| Compound | Symmetry | Case | Functional | Remark | Result | lab value |
|---|---|---|---|---|---|---|
| Ba2CdAsBi | Cmc21 | (100) surface, 7.1 Å film | DFT (r2SCAN) | - | ionization energy 3.50 eV | - |
| BaHg$_{2}$ | Imma | - | DFT (LDA) | - | density of states within about 0.2 eV of the Fermi level 0.694 states/eV per atom | - |
| CaRuNiSi$_{2}$ | I$\bar{4}$m2 | (1 0 0)-oriented surface, d$_{slab}$ = 5.9 Å | DFT (r2SCAN) | - | surface energy 1.82 J/m2 | - |
| ZrCoGa | P$\bar{6}$2m | - | PBEsol+DMFT | - | largest lasting moment of a d shell in the paramagnet 0.255 μB; largest instantaneous moment of a d shell 1.441 μB; mass enhancement of the quasiparticles 1.265 | - |
| Bi$_{2}$SbTe | R$\bar{3}$m | (10$\bar{1}$0)-oriented surface, d$_{slab}$ = 4.0 Å | DFT (r2SCAN) | doubtful: it includes the strain energy of another functional's geometry | surface energy 0.35 J/m2 | - |
| TiRuSi | P$\bar{6}$2m | - | SevenNet-0 (machine-learned potential) | - | volume 14.3 Å³/atom | TiRuSi (Ima2): volume = 14.16 Å³/atom (diffraction) |
| In7GaP4As4 | R3m | neutral P vacancy (site 1 of 4), 48-atom cell | hybrid DFT (HSE06) | doubtful | net spin moment of the cell 1 μB | - |
| Hf$_{8}$Al | I4/mmm | - | PET-OMat-S (machine-learned potential) | - | bulk modulus 98 GPa | - |